DFT results

Experimentally, CaBa2TeO6 (Fm-3m) has a highest zone-centre phonon of 748 cm⁻¹ (powder, Raman). PBEsol predicts that CaBa2TeO6 (I4/m) (remark: without LO-TO splitting) has a top zone-centre optical mode of 731 cm⁻¹. PBEsol predicts that Sn2Ge3Si3 (P3m1) (remark: without LO-TO splitting) has a top zone-centre optical mode of 401 cm⁻¹. PET-MAD-S 1.6 (machine-learned potential) gives AuCu3-type Sn3La (+0.75% uniaxial strain along [001]) (remark: without LO-TO splitting) a top zone-centre optical mode of 127 cm⁻¹. Experiment gives ZrO2 (monoclinic, P21/c) a highest zone-centre phonon of 753 cm⁻¹ (powder, Raman spectroscopy). LDA gives fluorite ZrO2 (remark: without LO-TO splitting) a top zone-centre optical mode of 580 cm⁻¹. PBE predicts that Zn2Mg2Se3Te (P3m1) (remark: without LO-TO splitting) has a top zone-centre optical mode of 317 cm⁻¹. CHGNet 0.3.0 (machine-learned potential) gives WKCsF6 (F-43m) (remark: without LO-TO splitting) a top zone-centre optical mode of 537 cm⁻¹. PBEsol predicts that Zn3MgS4 (P3m1) (remark: without LO-TO splitting) has a top zone-centre optical mode of 389 cm⁻¹. PET-OMAD-S+D3(BJ) (machine-learned potential) predicts that Cd2AsCl (P3m1) (+2.4% biaxial strain in the (0001) plane) (remark: doubtful: it relaxed to a cell whose proportions differ from the given one's by over 8%; without LO-TO splitting) has a top zone-centre optical mode of 212 cm⁻¹. PBEsol predicts that cubic SnSrO3 (Pm-3m) (remark: without LO-TO splitting) has a top zone-centre optical mode of 691 cm⁻¹. PBE gives CuIn2 (Fm-3m) (remark: without LO-TO splitting) a top zone-centre optical mode of 153 cm⁻¹. PBE gives Al2InP2As (P3m1) (remark: without LO-TO splitting) a top zone-centre optical mode of 419 cm⁻¹. PET-OMAD-S (machine-learned potential) gives TiCdSb2 (R3m) (remark: without LO-TO splitting) a top zone-centre optical mode of 233 cm⁻¹. MEAM (force field) predicts that hcp Ir (P63/mmc) (-2% biaxial strain in the (0001) plane) (remark: without LO-TO splitting) has a top zone-centre optical mode of 277 cm⁻¹. PBEsol gives Sc3C2Br (P-3m1) (on the lattice of Sc3C2Cl) (remark: without LO-TO splitting) a top zone-centre optical mode of 624 cm⁻¹. rev-vdW-DF2 predicts that ScBN2 (P-6m2) (remark: without LO-TO splitting) has a top zone-centre optical mode of 911 cm⁻¹. Experiment gives unstrained CuCl (F-43m) a highest zone-centre phonon of 166 cm⁻¹ (4.2 K, inelastic neutron scattering). PBEsol predicts that nantokite (CuCl) (+1.5% biaxial strain in the (110) plane, other dimensions held) (remark: without LO-TO splitting) has a top zone-centre optical mode of 171 cm⁻¹. GFN1-xTB (tight binding) predicts that fluorite-type CoSi2 (+1% uniaxial strain along [111], other dimensions held) (remark: without LO-TO splitting) has a top zone-centre optical mode of 328 cm⁻¹. When unstrained Cu2O (cuprite, Pn-3m) is measured, the highest zone-centre phonon is 605 cm⁻¹ (single crystal, infrared reflectance with Kramers-Kronig transformation). PBE predicts that Cu2O (Pn-3m) (+3% uniaxial strain along [111]) (remark: without LO-TO splitting) has a top zone-centre optical mode of 617 cm⁻¹. LDA gives Na3InF6 (Fm-3m) (at 20 GPa) (remark: without LO-TO splitting) a top zone-centre optical mode of 783 cm⁻¹. PET-MAD-S 1.6 (machine-learned potential) predicts that GaTlPAs (Pmm2) (remark: without LO-TO splitting) has a top zone-centre optical mode of 306 cm⁻¹. PBEsol predicts that IrRuGeSi (P4mm) (+1% biaxial strain in the (001) plane) (remark: without LO-TO splitting) has a top zone-centre optical mode of 386 cm⁻¹. PET-MAD-S 1.6 (machine-learned potential) predicts that SnHfS4 (P-4m2) (remark: without LO-TO splitting) has a top zone-centre optical mode of 394 cm⁻¹. PET-OMat-S (machine-learned potential) gives NbBiTe5 (Pm) (remark: without LO-TO splitting) a top zone-centre optical mode of 277 cm⁻¹. GFN1-xTB (tight binding) gives SnGe (P63mc) (+2.4% uniaxial strain along [0001]) (remark: without LO-TO splitting) a top zone-centre optical mode of 232 cm⁻¹.